Simulation summary

Within r²SCAN, LiZn3TaN4 (space group C2/m) is found to have a volume of 12 Å³/atom.

Within r²SCAN, Sn2Ge (space group P-3) is found to have a volume of 31 Å³/atom.

Y₉C (space group P6₃/mmc) was studied in r²SCAN, where its energy above competing phases equals 12 meV/atom, its cohesive energy equals 4.58 eV/atom and its states at Fermi level equals 0.56 per eV per atom.

chalcopyrite MgSiN2 (space group I-42d) was studied in HSE, where its theoretical least direct gap equals 4.97 eV, its density equals 3.17 g/cm³ and its energy above competing phases equals 34 meV/atom. In experiments on MgSiN2 (Pna21), the smallest direct gap is 6.35 eV (film, optical transmittance) and the density is 3140 kg/m³ (ceramic, 300 K).

Within r²SCAN, the (010) facet of barium tetrafluoroborate (space group Fddd) is found to have a surface energy of 0.3 J/m2.

Within r²SCAN+U, CuMnO2 (space group Pnma) is found to have a largest atomic moment of 3.42 μB, a magnetisation of 0.00 T and a lead of parallel spins over the best other order of -3 meV per magnetic atom. Experimentally, CuMnO2 (triclinic, magnetically ordered, P-1) has an ordered moment of 3.05 μB (powder, for Mn, earlier neutron diffraction).

Within r²SCAN, LaMg₂ScO₅ (space group Cmcm) is found to have a density of 4.91 g/cm³ and a cohesive energy of 6.17 eV/atom.

ScFeOs₂ (space group Fm3̄m) was studied in r²SCAN, where its largest atomic moment equals 3.25 μB, its magnetisation equals 0.00 T, its size of the spin polarisation at Fermi level equals 0.00 % and its lead of parallel spins over the best other order equals -14 meV per magnetic atom.

Within r²SCAN, Cr₅AlC₄ (space group P6₃/mmc) is found to have an energy above competing phases of 53 meV/atom and a states at Fermi level of 0.65 per eV per atom.

Within r²SCAN, Y₅Sb₃O₁₄ (space group P2₁/m) (ISPIN = 1) is found to have a theoretical band gap of 3.5 eV.

Within r²SCAN+rVV10, AgAsSe₃ (space group P2₁) is found to have a formation energy of -0.1 eV/atom.

Sc₂Mo₃Mn₄Ga₃C₆ (space group P6̄2m) was studied in r²SCAN, where its formation energy equals -0.3 eV/atom.

Ti2O3 (space group Pbcn) was studied in r²SCAN+U, where its bulk modulus equals 209 GPa. Measurements on Ti2O3 (α-Al2O3 type, R-3c) find a bulk modulus of 206.44 GPa (296 K, isothermal, Hill average of single-crystal constants, ultrasonic pulse).

Within r²SCAN, NiMnTi2N4 (space group P4/mmm) is found to have a volume of 9 Å³/atom.

Within r²SCAN+rVV10, the (100) surface of CsNa2SbSe4 (space group I-42m) is found to have an ionization potential of 5.9 eV.

Co₈B (space group Fm3̄m) was studied in r²SCAN, where its largest atomic moment equals 2.16 μB, its magnetisation equals 1.62 T, its size of the spin polarisation at Fermi level equals 49 % and its lead of parallel spins over the best other order equals 180 meV per magnetic atom.

Ti₃Mo (space group Pm3̄n) was studied in r²SCAN, where its volume equals 17 Å³/atom.

ZrSi3 (space group Pmma) was studied in r²SCAN, where its volume equals 18 Å³/atom.

Ba₃Ca₄Gd₃Lu₃NiTe₁₂ (space group R3) was studied in r²SCAN, where its bulk modulus equals 34 GPa.

Within r²SCAN+rVV10, RuWO6 (space group P4/m) is found to have a formation energy of -1.5 eV/atom.

HfCoRhSn (space group F4̄3m) was studied in r²SCAN, where its density equals 11.77 g/cm³, its energy above competing phases equals 4 meV/atom, its cohesive energy equals 5.57 eV/atom and its states at Fermi level equals 0.15 per eV per atom.

CaReSiO₅ (space group C2/c) was studied in HSE, where its theoretical band gap equals 2.7 eV.

Within HSE, Na₂HfS₃ (space group Fddd) is found to have a width of the voltage window against Na of 1.88 V.

dimolybdenum pentasulfide (space group C2) was studied in r²SCAN+rVV10, where its volume equals 20 Å³/atom.